DFT results

At the HSE level, CdPbAs2 [I-42d] shows a computed band gap of 0.0 eV. At the r²SCAN+SOC level, Ga₄CuIr₃La₂ [P4̄m2] (under biaxial strain of -1% in the (110) plane) shows a computed band gap of 0.0 eV. According to HSE, Li₃BrI₂ [Imm2] has a computed band gap of 5.4 eV. According to HSE12s, PbSnO3 [R-3] has a computed band gap of 4.3 eV. Experiment gives PbSnO3 (Fd-3m) a band gap of 2.8 eV (powder, UV-vis diffuse reflectance). At the HSE level, Al₄NP₂Sb [P1] shows a computed band gap of 0.0 eV. At the HSE level, ordered Cs₀.₅Rb₀.₅IO₃ [Pm] (lattice parameters set to CsKI₂O₆ values) shows a computed band gap of 4.2 eV. At the HSE06@PBE level, ordered Mg₀.₂₅Zn₀.₇₅Te [P3m1] shows a computed band gap of 2.2 eV. Measurements on Mg0.25Zn0.75Te (alloy, F-43m) find a band gap of 2.4 eV (UV-vis-NIR transmittance). According to HSE, PtTbAs [F4̄3m] has a computed band gap of 0.0 eV.